DFT results

When CuScOS (P4/nmm) is calculated with r2SCAN meta-GGA, the electronic permittivity is 7.75, the lowest optical vibration is 31 cm⁻¹ and the highest vibration at Γ, with the longitudinal shift is 635 cm⁻¹.

We ran DFT (PBE) on Li2LaSn (Fm-3m) and found that its density is 5.18 g/cm³, its energy above competing phases is 17 meV/atom, its cohesive energy is 3.15 eV/atom and its states at Fermi level is 0.37 per eV per atom.

We ran r2SCAN meta-GGA on HfH (P4₂/mmc) and found that its lowest optical vibration is 115 cm⁻¹, its highest vibration at Γ, without the longitudinal shift is 1373 cm⁻¹ and its frequency of H with the other atoms held is 1293 cm⁻¹.

When NaHoGeO4 (Pnma) is measured, the volume is 13.85 Å³/atom (diffraction). When olivine-type NaHoGeO₄ is calculated with r2SCAN meta-GGA, the volume is 13.7 Å³/atom.

We ran r2SCAN meta-GGA on Zr₂SiN (P6₃/mmc) and found that its phonon-limited resistivity at 300 K along the best direction in r2SCAN is 23.65 μΩ cm, its ratio of the highest to the lowest resistivity by direction in r2SCAN is 1.89, its phonon-limited resistivity at 77 K by Ziman's formula in r2SCAN is 4.33 μΩ cm, its rise of the phonon-limited resistivity with temperature at 300 K in r2SCAN is 0.379 % per K, its Drude lifetime of the electrons at 300 K in r2SCAN is 5.5 fs and its plasma energy in r2SCAN is 5.63 eV.

When Ca3Ni4In4 (I-43m) (wavelength: 633, thickness: 10) is calculated with r2SCAN, from the optical spectrum, the plasma energy of the free electrons is 2.75 eV.

When CuZnTeI (P3m1) is calculated with DFT (PBE), the calculated band gap is 1.07 eV.

We ran r2SCAN meta-GGA on Cs4CuAgP2 (C2/m) and found that its net moment is 0.00 μB/atom.

We ran HSE06 hybrid DFT on PbTeO₄ (C2/c) and found that its net moment is 0.00 μB/atom.

When LiTaMoO₆ (P2₁/c) (gap: G0W0, wavelength: 285, thickness: 500) is calculated with r2SCAN meta-GGA, the calculated Kane energy of the transition across the least direct gap is 0.32 eV.

When CsPdTe₂ (Cmce) is calculated with HSE06 hybrid DFT, the calculated least direct gap is 1.31 eV.

We ran r2SCAN meta-GGA on MgPd₆Pb (Fm3̄m) and found that its volume is 16.1 Å³/atom.

When CsPt2Se3 (R-3m) is calculated with r2SCAN+rVV10, the density is 7.55 g/cm³, the energy above competing phases is -33 meV/atom and the cohesive energy is 4.28 eV/atom.

When KSrRhH₆ (F4̄3m) is calculated with r2SCAN+rVV10, the volume is 12.6 Å³/atom.

We ran r2SCAN meta-GGA on Rb2ZnGeO4 (Pc) and found that its energy of formation is -1.84 eV/atom.

We ran PBEsol, for the best-conducting or the mean polarisation on KZr3C2O2 (P3m1) (wavelength: 633, thickness: 10) and found that its energy of the lowest plasmon for the best-conducting or the mean polarisation is 1.27 eV and its photon energy at which transitions between bands give an ε2 of 1 for the best-conducting or the mean polarisation is 1.36 eV.